| formula | space group | case | experimental value | functional | theoretical bandgap [eV] |
|---|---|---|---|---|---|
| SiGeO4 | C2221 | - | - | PBE | 4.4 |
| WNbVTaO8 | Imm2 | - | - | PBEsol | 0.0 |
| wurtzite zinc oxide | P63mc | - | band gap 3.37 eV (wurtzite, bulk) | HSE06@PBE | 2.6 |
| FeCo | P21/m | - | FeCo (phase not stated): band gap 0 eV (metallic, no gap) | PW91 | 0.0 |
| NiCoGeSi (010) | Pmc21 | 17.5 Å thin film | - | revPBE | 0.0 |
| Zn7MgS8 | P3m1 | - | - | mBJ | 3.8 |
| B4Sb3P | P-43m | - | - | PBE | 0.8 |
| Pb3ZrBa4O12 | Im-3m | - | - | LDA | 0.9 |
| PbSbAsO6 | P312 | - | - | AM05 | 2.0 |
| α-HGaO2 | Pnma | - | HGaO2 (α, Pnma): optical gap 5.27 eV (direct allowed transition, sol-gel dip-coated film on quartz, UV-VIS absorption) | PBEsol | 3.6 |
| aluminum antimonide (110) | F-43m | 6.5 Å thin film | bulk AlSb (zincblende, F-43m): band gap 1.6 eV (0 K) | r2SCAN | 0.3 |
| Ga2TeSe | P-3m1 | nanosheet, number of layers: 2 | GaTe0.5Se0.5 (alloy, monoclinic, C2/m): band gap 1.8 eV (nanostructure, photoluminescence) | PBE+D3 | 1.2 |